compound & symmetry & case & method & remark & result & measured \\
\hline
Na2InScSe4 & I-4, #82 & - & PET-OMAD-S+D3(BJ) (machine-learned potential) & doubtful: it relaxed to a cell whose proportions differ from the given one's by over 8% & average volume per atom 26 Å^3/atom & - \\
MgCdHg4S6 & Cm, #8 & - & PBEsol & - & calculated band-gap energy 0.4 eV & - \\
C49 TiSi2 & Cmcm & - & r2SCAN & - & DOS within ~0.2 eV of E_F 0.245 states/eV per atom & - \\
Ca2IrO4 & I4/mmm, #139 & - & PBEsol & - & average volume per atom 13 Å^3/atom & Ca2IrO4 (P-62m): volume 11.70 Å³/atom (diffraction) \\
Mg2SbAs3 & Cmc2_1, #36 & pressure: 0.5 GPa & HSE06 & - & maximum first-shell Sb–neighbour separation r_max 2.647 Å; relative change in volume ΔV/V_0 -0.973 % & - \\
RbCrSe2O8 & P-3, #147 & cell parameters taken from RbCrS2O8 & HSE06 & - & average nearest-neighbour interatomic distance 1.768 Å; average distance from the Se site to its 4 nearest neighbors 1.637 Å & - \\
AgH & P6_3mc, #186 & - & PBEsol+D3(BJ) & - & average volume per atom 10 Å^3/atom & - \\
C4H20B4Cl2P2O6 & P-1, #2 & - & LC-ωPBE & - & calculated smallest direct gap 11.19 eV & - \\
TaCo5 & C2/m, #12 & - & r2SCAN+rVV10 & - & formation enthalpy 0.0 eV per atom & - \\
Cd3STe2 & Imm2, #44 & - & evGW@r2SCAN & - & calculated smallest direct gap 1.707 eV & - \\
LuNiGa5 & P4/mmm, #123 & under biaxial strain of +1.5% in the (001) plane & PBEsol+DMFT & - & largest persistent d-electron local moment in the paramagnet 0.030 Bohr magnetons; maximum equal-time d-shell moment 0.989 Bohr magnetons; quasiparticle mass enhancement 1.051 & - \\
B2 MnPd & Pm-3m, #221 & under biaxial strain of -2% in the (111) plane & PBEsol & not the ground state & calculated band-gap energy 0.0 eV & unstrained MnPd (P4/mmm): band gap 0 eV (metallic, no gap) \\